Simulation summary

layered perovskite Sr<sub>2</sub>TiO<sub>4</sub>; HSE; computed E<sub>g</sub>^dir 3.614 eV
Li6PBi in P-6m2, +1.5% biaxial strain in the (0001) plane, other dimensions held; GW (G₀W₀@PBE); computed E<sub>g</sub>^dir 1.751 eV
rhombohedral InGaZnO<sub>4</sub> in R3m, rhombohedral, +2% biaxial strain in the (0001) plane; GGA-PBE; computed E<sub>g</sub>^dir 1.293 eV; vs lab value: unstrained InGaZnO4 (R-3m): band gap 3.27 eV (powder, optical gap)
orthorhombic Mg<sub>7</sub>S<sub>6</sub>Se in Imm2, orthorhombic; LAK; computed E<sub>g</sub>^dir 4.035 eV
monoclinic Hg<sub>2</sub>CrO<sub>4</sub> in C2/c, monoclinic; r2SCAN+rVV10; computed E<sub>g</sub>^dir 1.157 eV
cubic CdF<sub>2</sub>; WC; computed E<sub>g</sub>^dir 3.428 eV; vs lab value: smallest direct gap 8.7 eV
trigonal MgCdZnS<sub>3</sub> in P3m1, trigonal; GW (G₀W₀@PBE); computed E<sub>g</sub>^dir 2.682 eV
rhombohedral Li<sub>2</sub>MgSi<sub>2</sub>O<sub>6</sub> in R-3, rhombohedral, at 9 GPa; PBE+D3; computed E<sub>g</sub>^dir 6.696 eV
monoclinic ordered Sc<sub>0.5</sub>Al<sub>0.5</sub>BN<sub>2</sub> in Pm, monoclinic, -3% uniaxial strain along [001], other dimensions held; mBJ; computed E<sub>g</sub>^dir 3.265 eV
rhombohedral Li<sub>2</sub>VBiO<sub>6</sub> in R3, rhombohedral, +2% biaxial strain in the (0001) plane; revPBE; computed E<sub>g</sub>^dir 1.246 eV
trigonal CaCd<sub>2</sub>P<sub>2</sub> in P-3m1, trigonal, -1% biaxial strain in the (0001) plane; PBE+D3; computed E<sub>g</sub>^dir 0.960 eV; vs lab value: unstrained CaCd2P2 (P-3m1): band gap 1.58 eV (powder, photoluminescence)
trigonal ordered MoS<sub>0.25</sub>Se<sub>1.75</sub> in P3m1, trigonal; PBE+D3(BJ); computed E<sub>g</sub>^dir 1.010 eV
monoclinic ordered In<sub>0.25</sub>Ga<sub>0.5</sub>Al<sub>0.25</sub>As in Pm, monoclinic, +2.4% uniaxial strain along [010], other dimensions held; HSE06@PBE; computed E<sub>g</sub>^dir 1.043 eV
orthorhombic ordered CuIn<sub>0.5</sub>Ga<sub>0.5</sub>O<sub>2</sub> in Imm2, orthorhombic; SCAN; computed E<sub>g</sub>^dir 0.898 eV
trigonal ordered Mg<sub>0.5</sub>Zn<sub>0.5</sub>O in P3m1, trigonal, at 15 GPa; AM05; computed E<sub>g</sub>^dir 2.026 eV; vs lab value: Mg0.5Zn0.5O (alloy, P63mc): band gap 4.5 eV (film)
GeC3O8 in C2, +3% uniaxial strain along [100], other dimensions held; HSEsol; computed E<sub>g</sub>^dir 6.373 eV
rhombohedral Ca<sub>2</sub>NBr in R-3m, rhombohedral, +1.5% biaxial strain in the (0001) plane; DFT-LDA; computed E<sub>g</sub>^dir 2.400 eV
rhombohedral ordered AlP<sub>0.75</sub>As<sub>0.25</sub> in R3m, rhombohedral, +4.5% shear strain between [1-100] and [0001]; HSE03; computed E<sub>g</sub>^dir 2.596 eV
GaAlAs2 in Cm; HSEsol; computed E<sub>g</sub>^dir 1.862 eV
Ga2TeSe, sheet, +2% uniaxial strain along a shortest lattice vector; HSE06@PBE; computed E<sub>g</sub>^dir 1.736 eV
ordered InTe<sub>0.5</sub>Se<sub>0.5</sub>, ultrathin sheet, +2% uniaxial strain in its plane, at right angles to a shortest lattice vector, other dimensions held; HSE; computed E<sub>g</sub>^dir 1.853 eV
tetragonal YSc<sub>2</sub>InN<sub>4</sub> in I-4m2, tetragonal; HSE03; computed E<sub>g</sub>^dir 1.631 eV
Li8HfO6 in R-3, +2.4% biaxial strain in the (11-20) plane, other dimensions held; PBE0@PBE; computed E<sub>g</sub>^dir 7.740 eV
orthorhombic tridymite (SiO<sub>2</sub>) in C222<sub>1</sub>, orthorhombic; PW91; computed E<sub>g</sub>^dir 5.653 eV; vs lab value: SiO2 (P42/mnm): optical gap 8.75 eV (single crystal, 290 K, optical absorption threshold)